r2SCAN predicts that InGeTe2 (P4/mmm) has a density of states within about 0.2 eV of the Fermi level of 0.474 states/eV per atom and a mean Fermi velocity of 5.699 10⁵ m/s. AM05 gives hexagonal FeGe (+1.6% uniaxial strain along [11-20]) a density of states within about 0.2 eV of the Fermi level of 0.873 states/eV per atom, a spin polarisation near the Fermi level of -59.64 % and a largest spin moment on one atom of 1.436 μB. In the lab, unstrained FeGe (P6/mmm) shows an ordered moment of 1.6 μB (single crystal, for Fe, 4.2 K, single-crystal neutron diffraction). r2SCAN gives LuZn2Ga (Cmcm) a density of states within about 0.2 eV of the Fermi level of 0.251 states/eV per atom. LDA predicts that AuCuFe2O4 (P-6m2) (+2.4% biaxial strain in the (0001) plane, other dimensions held) has a density of states within about 0.2 eV of the Fermi level of 1.152 states/eV per atom, a spin polarisation near the Fermi level of -26.76 % and a largest spin moment on one atom of 3.484 μB. WC predicts that Lu3PbC (Pm-3m) has a density of states within about 0.2 eV of the Fermi level of 0.441 states/eV per atom. LDA predicts that Ru2CoPt4Cu (P4/mmm) has a density of states within about 0.2 eV of the Fermi level of 1.365 states/eV per atom, a spin polarisation near the Fermi level of -8.98 % and a largest spin moment on one atom of 1.723 μB. r2SCAN gives BaMgZn2 (R3m) (-1% uniaxial strain along [0001]) a density of states within about 0.2 eV of the Fermi level of 0.694 states/eV per atom, a mean Fermi velocity of 4.082 10⁵ m/s, an energy relative to the unstrained cell of 0.425 meV/atom and a uniaxial stress, positive in tension of -0.473 GPa. MS-B86bl predicts that IrPt (I4_1/amd) has a density of states within about 0.2 eV of the Fermi level of 1.087 states/eV per atom and a mean Fermi velocity of 4.627 10⁵ m/s. WC predicts that Cs2NbBr4I2 (I4/mmm) (remark: doubtful: a missing or small moment may come from starting with too little spin, or none) has a density of states within about 0.2 eV of the Fermi level of 1.175 states/eV per atom. r2SCAN predicts that CoCuO4 (Cmmm) (on the lattice of IrCuO4) has a density of states within about 0.2 eV of the Fermi level of 0.434 states/eV per atom, a spin polarisation near the Fermi level of -72.28 %, a shear modulus (Hill average) of 59.96 GPa, a Young's modulus (Hill average) of 152.3 GPa, a largest spin moment on one atom of 0.962 μB and a Poisson's ratio (Hill average) of 0.270. rVV10 gives SnFeH (Pmma) a density of states within about 0.2 eV of the Fermi level of 0.330 states/eV per atom, a spin polarisation near the Fermi level of 4.64 %, a largest spin moment on one atom of 1.022 μB, a magnetocrystalline anisotropy (positive for an easy axis) of 0.020 meV/atom, a magnetocrystalline anisotropy per volume (positive for an easy axis) of 0.259 MJ/m³ and an orbital moment of the most magnetic element of 0.033 μB. rVV10 predicts that NbWMoSe6 (P3m1) (on the lattice of NbWMoS6) has a density of states within about 0.2 eV of the Fermi level of 0.327 states/eV per atom, a shear modulus (Hill average) of 56.71 GPa, a Young's modulus (Hill average) of 145.0 GPa, an elastic constant C11 of 231.3 GPa, an elastic constant C12 of 75.81 GPa and an elastic constant C13 of 60.34 GPa. TM gives CoCu (P3m1) a density of states within about 0.2 eV of the Fermi level of 0.497 states/eV per atom, a mean Fermi velocity of 5.143 10⁵ m/s, a spin polarisation near the Fermi level of -36.72 % and a largest spin moment on one atom of 1.653 μB. rev-vdW-DF2 gives Sr4Au3Sb (I4/mmm) (+1% biaxial strain in the (001) plane) a density of states within about 0.2 eV of the Fermi level of 0.557 states/eV per atom. r2SCAN+SOC gives LiTiZr2O6 (I4/m) (on the lattice of LiTiPb2O6) a density of states within about 0.2 eV of the Fermi level of 0.262 states/eV per atom, a largest spin moment on one atom of 0.365 μB and a largest orbital moment on one atom, in size of 0.045 μB. r2SCAN gives HfNbCSb (P-3m1) a density of states within about 0.2 eV of the Fermi level of 0.390 states/eV per atom. r2SCAN predicts that HfZrZn2Ga4 (I4/mmm) (-0.5% biaxial strain in the (110) plane) has a density of states within about 0.2 eV of the Fermi level of 0.240 states/eV per atom, an energy relative to the unstrained cell of 0.738 meV/atom and a mean in-plane stress, positive in tension of -1.289 GPa. rMGGAC predicts that IrRhSn4 (P4/mmm) has a density of states within about 0.2 eV of the Fermi level of 0.351 states/eV per atom. vdW-DF-cx gives CaAgBi2 (P4/nmm) a density of states within about 0.2 eV of the Fermi level of 0.487 states/eV per atom. WC gives Cd3Sn2Se2Te3 (C2/m) (+0.75% biaxial strain in the (001) plane) a density of states within about 0.2 eV of the Fermi level of 0.117 states/eV per atom. MS0 gives Ti3Nb3Pb2 (R32) a density of states within about 0.2 eV of the Fermi level of 1.185 states/eV per atom, a spin polarisation near the Fermi level of 7.18 % and a largest spin moment on one atom of 0.403 μB. r2SCAN+SOC gives RuIr (Pmma) a density of states within about 0.2 eV of the Fermi level of 0.921 states/eV per atom. PBEsol gives CrCd3 (Pm-3m) (remark: not the ground state) a density of states within about 0.2 eV of the Fermi level of 0.566 states/eV per atom, a mean Fermi velocity of 6.862 10⁵ m/s, a spin polarisation near the Fermi level of -6.92 %, a shear modulus (Hill average) of 27.28 GPa, a Young's modulus (Hill average) of 73.03 GPa and an elastic constant C11 of 93.45 GPa. r2SCAN predicts that rock-salt NpSb has a density of states within about 0.2 eV of the Fermi level of 2.190 states/eV per atom, a mean Fermi velocity of 0.824 10⁵ m/s, a spin polarisation near the Fermi level of 95.12 % and a largest spin moment on one atom of 3.852 μB. In the lab, NpSb (Fm-3m) shows an ordered moment of 2.5 μB (polycrystal, for Np). r2SCAN+SOC gives ZrHf4Co (P4/mmm) (+2.4% uniaxial strain along [001]) a density of states within about 0.2 eV of the Fermi level of 1.069 states/eV per atom. HSE06 predicts that Ni2PdSn2 (P3m1) (+1% biaxial strain in the (0001) plane) has a density of states within about 0.2 eV of the Fermi level of 0.324 states/eV per atom. TM predicts that V3WFe2 (P4/mmm) (on the lattice of Ta3WFe2) (remark: doubtful) has a density of states within about 0.2 eV of the Fermi level of 0.871 states/eV per atom, a spin polarisation near the Fermi level of 27.64 % and a largest spin moment on one atom of 2.279 μB. PBEsol predicts that Zr4O2SbS (P-6m2) (+1.5% shear strain between [0001] and [1-100]) has a density of states within about 0.2 eV of the Fermi level of 0.487 states/eV per atom, an energy relative to the unstrained cell of 0.944 meV/atom and a shear stress of 1.294 GPa. AM05 gives Sc3RhNi2Ge3 (Amm2) a density of states within about 0.2 eV of the Fermi level of 0.510 states/eV per atom. r2SCAN+D4 gives AsTe2 (R-3m) (on the lattice of AsSe2) a density of states within about 0.2 eV of the Fermi level of 0.523 states/eV per atom. r2SCAN+SOC gives Ta3Cr2Mo4 (P-3m1) (+2.25% uniaxial strain along [1-100]) a density of states within about 0.2 eV of the Fermi level of 0.562 states/eV per atom. PBEsol predicts that Hf2CrMn3 (R-3m) (+2.4% biaxial strain in the (10-10) plane, other dimensions held) (remark: doubtful) has a density of states within about 0.2 eV of the Fermi level of 0.969 states/eV per atom, a spin polarisation near the Fermi level of 37.04 %, a largest spin moment on one atom of 1.127 μB, an energy relative to the unstrained cell of 21.15 meV/atom and a mean in-plane stress, positive in tension of 9.818 GPa.